Computed values

Compound & Space group & Case & Functional & Remark & Result & lab value \\
\hline
BaSr2Ti3O9 & P-3m1 & - & PBEsol & doubtful & harmonic mean of the directional hole effective masses 1.125 m_0 & - \\
NiCuAl2 & P4/mmm & +3% [001] uniaxial strain & PBEsol & - & cell parameter a 2.852 angstrom; unit-cell edge length c 6.064 angstrom; mass per unit volume 5.934 g/cc; average nearest-neighbor distance 2.501 angstrom; min. Cu–1NN distance 2.568 angstrom; longest Cu–neighbour distance in the first coordination sphere 3.032 angstrom & - \\
SiGe3O8 & Immm & +1.5% biaxial strain in the (001) plane & PBEsol & - & energy relative to the unstrained structure 8.081 meV atom⁻¹; mean in-plane stress (negative in compression) 9.791 GPa & - \\
Hf2ZrS2Se4 & - & atomically thin sheet, +2.25% in-plane uniaxial strain perpendicular to the shortest lattice vector & HSE06@PBE & - & theoretical smallest direct gap 2.368 eV & - \\
wurtzite AlAs & P63mc & +3% biaxial strain in the (0001) plane, other dimensions held & GW (G0W0 from PBE) & - & theoretical electronic band gap 1.99 eV & unstrained AlAs (zincblende, F-43m): band gap 2.15 eV (300 K, indirect, excitonic gap, photoluminescence) \\
SmOCl & P4/nmm & - & PET-OMat-S (machine-learned potential) & - & volume per atom 18.2 Å3/atom & volume 17.76 Å³/atom (diffraction) \\
Pb3Hg3S2Se4 & P4mm & - & PBEsol & doubtful & density of states within about 0.4 eV of the Fermi energy 0.216 states/eV per atom & - \\
Cu2ZnHfSe4 & I-42m & - & r2SCAN & - & volume per atom 22.9 Å3/atom & - \\
CaLa4HgSe8 & I-4 & - & PW91 & - & theoretical electronic band gap 0.43 eV & - \\
ZrSnS4 & - & atomically thin sheet & PBEsol & - & electron affinity (EA) 6.29 eV & - \\
NaAs & P4/mmm & - & PBEsol & - & density of states within about 0.2 eV of the Fermi energy 0.293 states/eV per atom; mean carrier speed at the Fermi energy 11.10 10⁵ m/s & - \\
BiBr3 & - & atomically thin sheet & HSE06 & - & theoretical smallest direct gap 3.880 eV & - \\
ordered Zn0.5Cd0.5Te & P-4m2 & - & PET-OMat-S (machine-learned potential) & without LO-TO splitting & highest Γ-point phonon frequency 163 cm⁻¹ & - \\
Ti2Mo2CN & I-4m2 & - & LDA & - & volume per atom 12.2 Å3/atom & - \\
Y2Fe2AlSb & Amm2 & - & r2SCAN & - & density of states within about 0.2 eV of the Fermi energy 0.700 states/eV per atom; spin polarisation near the Fermi level 3.41 %; maximum local spin moment 2.697 Bohr magnetons & - \\
CuGaAsCl & I2_12_12_1 & - & PET-OMAD-S (machine-learned potential) & without LO-TO splitting & highest Γ-point phonon frequency 308 cm⁻¹ & - \\
CaPbCrNbO6 & F-43m & - & PBE & doubtful & harmonic mean of the directional hole effective masses 2.500 m_0 & - \\
AlB3P4 & P-6m2 & - & r2SCAN+rVV10 & - & formation energy 0.34 eV atom⁻¹ & - \\
MnAu & C2/m & -0.5% (100) biaxial strain & rSCAN & - & magnetic moment per atom 0.00 μB/atom & - \\
Ge6SSe3Te2 & C2/m & - & PET-OMat-S (machine-learned potential) & - & softest optical mode frequency at q = 0 (negative if unstable) -123.5 cm⁻¹ & - \\
PbCdO2 & P4/mmm & - & PBE & - & density of states at the Fermi level 0.092 states/eV per atom & - \\
WSeO6 & P4/mmm & - & r2SCAN & - & density of states within about 0.2 eV of the Fermi energy 0.417 states/eV per atom & - \\
SnSi5Ge6 & Cm & - & r2SCAN & - & effective mass of electrons 0.28 m_0 & - \\
Sn2SiGeO8 & P1 & +0.8% biaxial strain in the (010) plane & PBEsol & - & cell parameter a 5.269 angstrom; lattice parameter b 5.236 angstrom; unit-cell edge length c 9.220 angstrom; mass per unit volume 3.526 g/cc; average nearest-neighbor distance 1.783 angstrom; min. Ge–1NN distance 1.747 angstrom & - \\
alpha-ZrSi & Pnma & - & LDA & - & density of states within about 0.4 eV of the Fermi energy 0.304 states/eV per atom & - \\
sinoite (Si2N2O) & - & -3% (010) biaxial strain & HSE06 & - & theoretical smallest direct gap 6.951 eV & - \\
rutile MgF2 & P4_2/mnm & at a pressure of 2.5 GPa & r2SCAN & - & theoretical electronic band gap 8.26 eV & MgF2 (P42/mnm) at ambient pressure: band gap 12.4 eV (reflectance) \\
Si & Ia-3 & +3% biaxial strain in (001), no Poisson relaxation & SCC-DFTB (tight binding) & - & softest optical mode frequency at q = 0 (negative if unstable) 175.5 cm⁻¹ & - \\
CsSnI2Br perovskite & P4/mmm & -1.5% [100] uniaxial strain & PET-MAD-S 1.6 (machine-learned potential) & - & energy relative to the unstrained structure 1.244 meV atom⁻¹; longitudinal stress in uniaxial tension (+) or compression (−) -0.610 GPa & - \\
ordered CoGe0.5Si0.5 & P2_1 & - & r2SCAN & - & cell parameter a 4.477 angstrom; lattice parameter b 4.478 angstrom; unit-cell edge length c 4.490 angstrom; mass per unit volume 8.065 g/cc; average nearest-neighbor distance 2.319 angstrom; β angle of the conventional unit cell 90.55 deg & - \\
In2O2Te & I4/mmm & at the lattice parameters of Bi2O2Te & LDA & - & density of states within about 0.2 eV of the Fermi energy 0.478 states/eV per atom & - \\
Fe5Co2PtNi2 & P4mm & - & PBEsol & - & formation energy -0.02 eV atom⁻¹ & - \\